Computed values

LAK run on ordered Sn0.25Ge0.75 (space group P-6m2) (remark: doubtful: it includes the strain energy of another functional's geometry) finished: energy of formation = 0.08 eV/atom
PBE run on Ca2Si3C (space group R32) finished: volume = 17.9 Å³/atom
PBE run on Pb5Si3 (space group P3m1), at 2 GPa finished: volume = 28.4 Å³/atom
PET-MAD-S 1.6 (machine-learned potential) run on Ti4AlC2Bi (space group P-6m2) (remark: without LO-TO splitting) finished: top optical phonon = 595 cm-1
r2SCAN run on TiVC2 (space group P-6m2) finished: lowest optical phonon at the zone centre (negative if imaginary) = 324.1 cm⁻¹
PBE run on InGaAl8Sb10 (space group Cm) finished: energy of formation = -0.15 eV/atom
PBE+U run on double perovskite MoMnSr2O6 (space group P2_1/c) finished: largest spin moment on one atom = 4.570 μB; vs measured: ordered moment = 4.17 μB (for Mn, 1.8 K, neutron powder diffraction)
r2SCAN+D3(BJ) run on H2SeO4 (space group P212121), +1% uniaxial strain along [010], other dimensions held (remark: doubtful) finished: hole mass (harmonic mean over directions) = 4.637 m_e
GLLB-SC run on TiSiC2 (space group P3m1) finished: theoretical smallest direct gap = 1.896 eV
WC run on TiTaRu2 (space group P4/mmm) finished: energy of formation = -0.52 eV/atom
optB88-vdW run on NiCoSi4 (space group R-3m), uniaxial strain ε = +1% along [1-100] finished: theoretical band gap = 0.00 eV
SevenNet-l3i5 (machine-learned potential) run on ZnGa2S2Se2 (space group C2) finished: lowest optical phonon at the zone centre (negative if imaginary) = 79.04 cm⁻¹
GFN1-xTB (tight binding) run on GeBi4Te7 (space group P-3m1), -2.25% axial strain along [1-100] at fixed cross-section finished: lowest optical phonon at the zone centre (negative if imaginary) = -146.6 cm⁻¹
r2SCAN run on NiCoHfSi2 (space group Cmme) (remark: doubtful: it includes the strain energy of another functional's geometry) finished: energy of formation = -0.72 eV/atom
PET-OMat-S (machine-learned potential) run on HfSiC2 (space group P-4m2) finished: lowest optical phonon at the zone centre (negative if imaginary) = 201.1 cm⁻¹
r2SCAN+D3(BJ) run on TlGaNP (space group R3m), at 3 GPa finished: density of states at the Fermi level = 0.342 states/eV per atom
SevenNet-0 (machine-learned potential) run on RuAgCo (space group I4mm) finished: lowest optical phonon at the zone centre (negative if imaginary) = 39.85 cm⁻¹
HSE06@PBE run on Al3BN4 (space group Pm), at 8 GPa finished: theoretical smallest direct gap = 5.825 eV
PBEsol run on hexagonal SnFe3, ↑↓↑↓ spin stacking of (0001) planes (remark: doubtful: it includes the strain energy of another functional's geometry) finished: energy relative to the ferromagnetic start = 158.5 meV per Fe atom
GFN1-xTB (tight binding) run on AlB3N2P2 (space group P3m1), -2.4% equibiaxial strain in (0001) finished: density of states within about 0.2 eV of the Fermi level = 0.171 states/eV per atom, energy relative to the unstrained cell = 24.96 meV/atom, mean in-plane stress, positive in tension = -16.24 GPa
LAK run on SnSi2 (space group C2/m), with the lattice vectors of GeSi2 finished: density of states within about 0.4 eV of the Fermi level = 0.086 states/eV per atom
PBEsol run on Ti8LiO13 (space group R-3), at 2 GPa finished: volume = 10.6 Å³/atom
PBEsol run on ordered CdSe0.25S0.75 (space group Pm-3m) finished: volume = 20.2 Å³/atom
PBE run on Ge2Sc2S5, 2D form finished: electron affinity = 5.03 eV
PBE run on ordered SnS0.5Se0.5 (space group R-3m), -1% equibiaxial strain in (10-10) finished: energy relative to the unstrained cell = 1.443 meV/atom, mean in-plane stress, positive in tension = -0.875 GPa
PBEsol run on AgRu (space group Cmmm) finished: net moment = 0.23 μB/atom
LDA run on ordered Pt2Ge0.25Si0.75 (space group P2/m), +1% equibiaxial strain in (001) (remark: doubtful: it includes the strain energy of another functional's geometry) finished: energy relative to the unstrained cell = 6.007 meV/atom
SevenNet-l3i5 (machine-learned potential) run on TaHfLi2 (space group Pmm2) (remark: without LO-TO splitting) finished: top optical phonon = 425 cm-1
PBEsol run on ordered Si1.5Ge1.5N4 (space group Cc), strained +5.4% in shear between [001] and [010] finished: mean distance to the nearest neighbour = 1.756 Å, shortest distance from Si to its first shell of neighbours = 1.703 Å, longest distance from Si to its first shell of neighbours = 1.780 Å
PBE+rVV10L run on Co3NiSi4 (space group P21), +4.5% biaxial strain in the (100) plane (remark: doubtful: the average over energy may be far from the value at the Fermi level itself, and can even change the other way) finished: density of states within about 0.4 eV of the Fermi level = 0.407 states/eV per atom
r2SCAN run on Ge2Bi2SeTe4 (space group Cm), +1% equibiaxial strain in (001) finished: theoretical smallest direct gap = 0.409 eV
PET-OMat-S (machine-learned potential) run on PtGe2 (space group P6/mmm) finished: volume = 17.4 Å³/atom; vs measured: PtGe2 (Pnnm): volume = 17.39 Å³/atom (diffraction)